formula & space group & case & expt. & theory & remark & result \\
\hline
MgHg3Te4 & #160 & (11-20) face, 11.5 Å thin film & - & r²SCAN & - & average nearest-neighbor distance ⟨dNN⟩ 2.785 Å; slab thickness between the outermost nuclei 9.774 Å; minimum interatomic distance 2.737 Å \\
AgCu2BiF8 & I-4 & neutral F vacancy (site 1 of 2), 24-atom cell, from the pure elements & - & GGA-PBEsol & - & defect formation enthalpy ΔHf 2.22 eV \\
CaZnAsCl & - & point defect S(Cl) in a sheet, 1 out of 8 & - & r²SCAN & - & ΔE_sub 2.25 eV \\
ScCu4In3O8 & #10 & point defect Sc(Cu)⁰ (site 2 of 2), vs. pure elements, 32 atoms/cell & - & SevenNet-0 (machine-learned potential) & - & defect formation enthalpy ΔHf -3.09 eV \\
Pd3Ni & #123 & point defect V(Pd)⁰ (next to 4 Ni and 8 Pd), 32-atom supercell & - & r²SCAN & - & mean outward relaxation of the nearest neighbours around the defect -0.050 Å; greatest distance moved by any host atom 0.064 Å \\
RbNiBr3 & #194 & (10-10) face, 12.5 Å thin film & - & GGA-PBEsol & not the ground state & largest on-site spin moment 1.370 μB \\
Mg3Y3AgCuZn & #143 & point defect In(Zn), 1 out of 6 & - & r2SCAN+SOC & doubtful: it includes the strain energy of another functional's geometry & ΔE_sub -0.53 eV \\
Cs4Ta3BiO12 & #229 & - & - & OFR2 & - & computed electronic band gap 0.00 eV \\
Zr3Hf2TiGeSi2 & #38 & - & - & PET-MAD-S 1.6 (machine-learned potential) & - & B0 119 GPa \\
Ba3InS4Cl & #140 & point defect Li(i)⁰, 36-atom supercell & - & LDA & doubtful: the run may have ended in a false, metastable or unconverged electronic or spin state & net μ_spin per cell 0.000 μB; largest on-site spin moment 0.000 μB \\
AgGaOS & #14 & (001) face, 11.6 Å thin film & - & r²SCAN & - & surface formation energy 0.48 J/m² \\
BaTiO3 & #12 & (001) face, 12.1 Å thin film & BaTiO3 (phase not stated): electron affinity 3.82 eV (conduction band minimum relative to vacuum) & HSE & - & electron affinity χ 1.89 eV \\
TaIr & #141 & (001) face, 10.4 Å thin film & - & HSE & - & density of states within about 0.2 eV of the Fermi energy 0.528 states/eV per atom \\
LiLa2FeO6 & R-3 & - & - & optB88-vdW & not the ground state & largest on-site spin moment 2.319 μB \\
ZnSnO3 & #30 & (010) face, 3.9 Å thin film & bulk ZnSnO3 (R-3): optical gap 3.7 eV (at an unstated temperature, by optical absorption) & HISS & - & computed smallest valence-to-conduction band gap at the same k-point 3.160 eV \\
BaCuPS4 & I-4 & Co substituting for Cu, 1 in 4 & - & r2SCAN+rVV10 & - & net μ_spin per cell 2 μB; largest on-site spin moment 1.816 μB \\